Computed values

We ran PBEsol on Y2Cu2GeSn in P3m1 and found that its elastic constant C33 is 127.4 GPa, its elastic constant C44 is 74.07 GPa, its Drude plasma energy (in the basal plane) is 2.385 eV, its resistivity times mean free path, ρλ (mean over directions) is 60.82 10⁻¹⁶ Ω m², its resistivity times mean free path, ρλ (in the basal plane) is 48.58 10⁻¹⁶ Ω m² and its Poisson's ratio (Hill average) is 0.236.
When KCO3 in R-3c is calculated with TM, the formation energy is -1.37 eV per atom.
When Bi2Ba3O8 in R-3m is calculated with DSH+SOC, the calculated smallest direct gap is 4.341 eV.
When GaCu2Pt2Ni in P2/m is calculated with HSEsol, the volume is 12.7 Å³ per atom.
When Sn4SSeTe2 in R-3m (under 3 GPa) is calculated with PET-OMat-S (machine-learned potential), the lowest optical phonon at the zone centre (negative if imaginary) is 41.34 cm⁻¹.
When SnInZnBa in R3m is calculated with rev-vdW-DF2, the formation energy is -0.35 eV per atom.
When Ba2TaO4 in I4/mmm is calculated with OFR2, the density of states within about 0.2 eV of the Fermi level is 0.311 states/eV per atom.
In the lab, CdCO3 (R-3c) shows a volume of 11.39 Å³/atom (diffraction). We ran PET-OMAD-S (machine-learned potential) on calcite-type CdCO3 and found that its volume is 11.4 Å³ per atom.
We ran HSE06 on NiZrF6 in R-3m (on the lattice of PdZrF6) and found that its net magnetic moment is 0.25 μB per atom.
We ran optB88-vdW on η-AuSn4 in Ccce (+1.6% biaxial strain in the (001) plane) and found that its lowest optical phonon at the zone centre (negative if imaginary) is 29.54 cm⁻¹.
We ran vdW-DF-cx on AgRh2Zr in P4/mmm and found that its volume is 15.7 Å³ per atom.
When In3MgBa in I-4m2 (-0.5% biaxial strain parallel to (001)) is calculated with LDA (VWN), the density of states within about 0.2 eV of the Fermi level is 0.332 states/eV per atom.